Computed values

With r2SCAN, we obtain for ordered Ba0.5Sr0.5Hf0.5Ti0.5O3 (Cm, #8) (+1% uniaxial strain parallel to [001]) a d_max from Ba to its first coordination shell of 2.949 Å and an average lateral strain of -0.263 %.

Calculations on ordered MoS1.5Se0.5 (Pmc21, #26) with rev-vdW-DF2 yield a formation enthalpy of -0.9 eV/atom.

Calculations on a freestanding sheet of ScGe2SbSe5 with PBEsol (remark: doubtful) yield a VBM depth below vacuum of 4.9 eV.

In the lab, unstrained NaAlSi (P4/nmm) shows a volume of 21.03 Å³/atom (diffraction). With LDA, we obtain for NaAlSi (P4/nmm) (+0.75% uniaxial strain along [001]) a mean atomic volume of 20 Å^3/atom.

With r2SCAN, we obtain for Al3AsSb2 (P3m1) a hole conductivity effective mass (directional harmonic mean) of 0.219 m_e.

With PBEsol, we obtain for AuBiSn2O6 (Pmm2, #25) a mean atomic volume of 14 Å^3/atom.

With PET-OMat-S (machine-learned potential), we obtain for Nb4Te3 (R-3m, #166) a formation enthalpy of 0.1 eV/atom.

When GaAl2N3 (alloy, P63mc) is measured, the band gap is 4.87 eV (film, optical transmittance and reflectance). With PBE, we obtain for GaAl2N3 (P3m1, #156) (-1% isotropic strain within the (11-20) plane) a calculated band gap E_g of 3.0 eV.

Calculations on Tl3AsS3 (R3m) with GLLB-SC yield an electron band mass of 0.38 m_e.

With PBE, we obtain for HfWC2 (Imma) a mean atomic volume of 11 Å^3/atom.

With r2SCAN, we obtain for ordered Ge0.375Si0.625 (Cm, #8) (under 8 GPa) a mean atomic volume of 19 Å^3/atom.

Experiment gives CaMg2Sb2 (P-3m1) a volume of 28.51 Å³/atom (diffraction). With r2SCAN, we obtain for CaMg2Sb2 (P-3m1) a mean atomic volume of 29 Å^3/atom.

Calculations on PdPt (P4/mmm, #123) (with the lattice vectors of NiPt) with PBEsol yield an elastic stiffness constant C13 of 459.4 GPa, an elastic stiffness constant C33 of 592.0 GPa, an elastic stiffness constant C44 of 216.2 GPa, a VRH Poisson's ratio of 0.379, a polycrystalline longitudinal sound velocity of 5.850 km s⁻¹ and a v_t (polycrystal) of 2.587 km s⁻¹.

Calculations on ordered Sn0.5Si0.25Ge0.25Se2 (P-1, #2) with r2SCAN+rVV10 yield a DOS within ~0.4 eV of E_F of 0.211 states/eV per atom.

When WSe2 (P63/mmc) is measured, the smallest direct gap is 1.62 eV (300 K, piezoreflectance). With GW (G0W0@PBE), we obtain for 2H-WSe2 a calculated E_g^dir of 1.971 eV.

Calculations on simple cubic Sb with vdW-DF-cx yield a DOS within ~0.2 eV of E_F of 0.476 states/eV per atom and a Fermi velocity averaged over the Fermi surface of 16.02 10⁵ m/s.

Calculations on MnMoS3 (P21/m, #11) with PBEsol (remark: not the ground state) yield a mean atomic volume of 17 Å^3/atom.

With LDA, we obtain for a freestanding sheet of GeSe a hole conductivity effective mass (directional harmonic mean) of 0.117 m_e.

With PBE, we obtain for a freestanding sheet of NbSnS4 a mean NN distance of 2.505 Å, a height difference Δz between the highest and lowest atoms of 2.892 Å, a cell length a of 3.558 Å, a lattice constant b of 6.494 Å and a ⟨d⟩ from the Nb site to its 6 NNs of 2.493 Å.

Calculations on Hg2ZnSTe2 (P3m1, #156) with MACE-MPA-0+D3(BJ) (machine-learned potential) yield a lowest ω_opt(Γ) (< 0 if imaginary) of 14.68 1/cm.

With PBE, we obtain for B2 AlNi (+4.5% isotropic strain within the (111) plane) (remark: without LO-TO splitting) an ω_max(Γ) of 308 1/cm.

With PET-OMat-S (machine-learned potential), we obtain for CuAuTe (Cmcm) (remark: without LO-TO splitting) an ω_max(Γ) of 245 1/cm.

Experiment gives Ba2YNbO6 (Fm-3m) a highest zone-centre phonon of 806 cm⁻¹ (powder, Raman). Calculations on Ba2YNbO6 (Fm-3m) with PBE (remark: without LO-TO splitting) yield an ω_max(Γ) of 775 1/cm.

Calculations on Pb3ZrNb2O9 (P4mm, #99) (+1.6% uniaxial strain parallel to [001]) with PBEsol yield an average lateral strain of -0.438 %.

In experiments on unstrained CdP2 (P43212), the band gap is 2.02 eV (single crystal, 293 K). With r2SCAN, we obtain for CdP2 (I4122, #98) (with the lattice vectors of CdAs2) a calculated E_g^dir of 1.430 eV.

Experimentally, unstrained HfO2 (P21/c) has a highest zone-centre phonon of 773 cm⁻¹ (Raman scattering). Calculations on anatase HfO2 (I41/amd, #141) (+0.5% isotropic strain within the (001) plane) with r2SCAN (remark: without LO-TO splitting) yield an ω_max(Γ) of 654 1/cm.

With MS2, we obtain for ordered W0.75Mo0.25O3 (I4mm, #107) (-0.8% uniaxial strain parallel to [001]) (remark: doubtful) a hole conductivity effective mass (directional harmonic mean) of 1.652 m_e.

Experimentally, La (P63/mmc) has a bulk modulus of 24.3 GPa (298 K, isothermal). With LDA, we obtain for dhcp La (relaxed from P63/mmc) a B_0 of 30 GPa.

Calculations on CoRuSi2 (P4mm) with PET-OMat-S (machine-learned potential) yield a formation enthalpy of -0.4 eV/atom.

Calculations on VO2 (I41/amd, #141) with r2SCAN yield a DOS within ~0.2 eV of E_F of 0.576 states/eV per atom, a degree of spin polarisation around E_F of 100 % and a maximum site-projected spin moment of 1.143 Bohr magnetons.

Calculations on a freestanding sheet of NiClI with PBEsol yield a net spin moment of 0.7 Bohr magnetons per atom.

Calculations on MnP-type PdSi (Pnma) (+1.5% biaxial strain in the (001) plane) with PBE yield a d_max from Pd to its first coordination shell of 2.938 Å and an out-of-plane strain normal to (001) of -1.460 %.